evGW0@r2SCAN run on Sc3GaAl4N8 in Cm, +2% biaxial strain in the (010) plane finished: calculated smallest direct gap = 4.614 eV
PBEsol+DMFT run on Fe2Ir2Co2GaSi in #115 finished: largest lasting moment of a d shell in the paramagnet = 2.604 μB, largest instantaneous moment of a d shell = 2.801 μB
DFT-PBEsol run on Heusler FeCo2In in #225 finished: formation energy = 0.1 eV per atom
MACE-MPA-0 (machine-learned potential) run on Sc3CuGa3Ge2 in P-62m finished: formation energy = -0.6 eV per atom
PET-OMat-S (machine-learned potential) run on BaAgGa6 in #123 finished: volume = 22 Å³ per atom
DFT-PBEsol run on Na2TiFCl4 in #123 finished: magnetic moment = 0.1 μB per atom
DFT-r2SCAN run on Li2AgTaSeS3 in #1 finished: hole mass (harmonic mean over directions) = 2.122 m_e
r2SCAN+D3(BJ) run on TaNb5C3S6 in #8 finished: bulk modulus = 77 GPa
DFT-r2SCAN run on full-Heusler ScPd2Pb finished: lattice constant a = 6.647 Å, density = 10.52 g/cm³, mean distance to the nearest neighbour = 2.878 Å; vs experiment: a = 6.63 Å (powder X-ray diffraction)
MN15 run on SbAs3Se6 in P21/m, +1.6% uniaxial strain along [100], other dimensions held finished: calculated band gap = 2.3 eV
DFT-PBEsol run on PuIr3B2 in #191, +1.6% biaxial strain in the (0001) plane finished: volume = 13 Å³ per atom
SevenNet-l3i5 (machine-learned potential) run on Cs4KCuO2S in #123 finished: volume = 35 Å³ per atom